Simulation summary

K, (111) slab, about 12 Å thick, with Cs for the outermost K; PBE; vacuum work function: 1.82 eV
PdCo2Si6 in P-3m1, Mo substituting for Pd, 1 in 4; r2SCAN; unit-cell edge length a: 3.747 Å; unit-cell edge length c: 10.06 Å; average distance from the dopant site to its 8 nearest neighbors: 2.530 Å; per-atom volume change ΔV/V_0: 0.534 %
In4SiGe3O14 in R-3m; PBE; G_VRH: 79.89 GPa; VRH Young's modulus: 211.5 GPa; frequency of the highest optical mode at Γ in the computed cell: 797.7 cm⁻¹; Poisson's ratio (Voigt–Reuss–Hill average): 0.324; speed of sound (longitudinal, polycrystalline): 6.826 km s⁻¹; transverse wave speed c_T in a polycrystalline solid: 3.486 km s⁻¹
fcc Ag; PET-MAD-S 1.6 (machine-learned potential); bulk modulus B_0: 84 GPa [lab value: bulk modulus = 101.2 GPa (single crystal, from literature single-crystal elastic constants)]
(110)-oriented zinc-blende InP surface, 6.3 Å film; PBE0@PBE; E_vac − E_VBM: 5.95 eV [lab value: ionisation energy = 5.69 eV (zincblende, (110) face, 300 K, photoemission)]
magnesite (MgCO3), point defect B_{C}, 25% B; PBE; theoretical largest energy gap near the Fermi level: 4.518 eV; theoretical energy separation between the highest filled and lowest empty states: 0.000 eV
GeSiN2S in Cm; MACE-MPA-0 (machine-learned potential); G_VRH: 52.62 GPa; VRH Young's modulus: 130.7 GPa; frequency of the highest optical mode at Γ in the computed cell: 778.5 cm⁻¹; Poisson's ratio (Voigt–Reuss–Hill average): 0.242; speed of sound (longitudinal, polycrystalline): 6.585 km s⁻¹; transverse wave speed c_T in a polycrystalline solid: 3.841 km s⁻¹
(10-11)-oriented ilmenite-type MgGeO3 surface, 8.2 Å film; PBEsol; surface energy: 1.75 J m⁻²
Si2N2O, (110) slab, about 9 Å thick, with P for the outermost N; LAK; theoretical minimum direct band gap: 2.472 eV
(10-11)-oriented ilmenite-type NaNbO3 surface in R-3, 8.9 Å film; PBE; surface energy: 0.57 J m⁻²
ordered AgBr0.25Cl0.75 in P-43m; GFN1-xTB (tight binding); electron band mass: 0.86 m_0
(110)-oriented rutile-type SiO2 surface, 6.0 Å film; PBE+D3 (remark: doubtful: it includes the strain energy of another functional's geometry); surface energy: 1.35 J m⁻² [lab value: SiO2 (amorphous): mean surface energy = 0.26 J/m² (296 K, total surface energy, anhydrous, heat of solution)]
BN in P-6m2, two-dimensional crystal, 2 layers; LDA (remark: doubtful); E_vac − E_VBM: 6.16 eV
(110)-oriented RhCuAl2 surface in P4/mmm, 6.3 Å film; RPBE (remark: doubtful: it includes the strain energy of another functional's geometry); surface energy: 1.34 J m⁻²
Sc4GaAl3N8 in Pm; PBEsol; unit-cell edge length a: 6.066 Å; unit cell dimension b: 3.052 Å; unit-cell edge length c: 9.144 Å
NaLiTaNbO6 in R3, point defect Cd_{Li}, 1 in 4; PBEsol; unit-cell edge length a: 5.303 Å; unit-cell edge length c: 15.07 Å; average distance from the dopant site to its 6 nearest neighbors: 2.321 Å; per-atom volume change ΔV/V_0: 2.367 %
CaCd3 in Pm-3m; PBEsol; unit-cell edge length a: 4.556 Å; ρ: 6.623 g/cm3; ⟨d_NN⟩: 3.222 Å; minimum interatomic distance: 3.222 Å
(0001)-oriented Sc3Cd surface in P63/mmc, 7.8 Å film; PBE; density of states N(E) averaged over approximately E_F ± 0.2 eV: 2.048 states/eV per atom
BiSbTe3 in P2/m; PET-MAD-S 1.6+D3(BJ) (machine-learned potential); G_VRH: 15.71 GPa; VRH Young's modulus: 39.75 GPa; Poisson's ratio (Voigt–Reuss–Hill average): 0.265
ordered W0.5Mo0.5Se2 in Pmma, two-dimensional crystal, 4 layers; HSE06; theoretical bandgap: 1.41 eV [lab value: W0.5Mo0.5Se2 (monolayer, P63/mmc): optical gap = 1.63 eV (monolayer, 12 K, photoluminescence)]
calcite-type ScBO3; PBE; enthalpy of formation: -3.01 eV/atom
Li2TaNbO6 in R3; PBE; volume: 10.9 A^3/atom
MgCd2Zn3O6 in P3m1, neutral O vacancy (site 2 of 6), 36-atom cell, from the pure elements; LDA (remark: doubtful: it includes the strain energy of another functional's geometry); E_form: 3.99 eV
PtNi2Si6 in P-3m1; PBE; enthalpy of formation: -0.35 eV/atom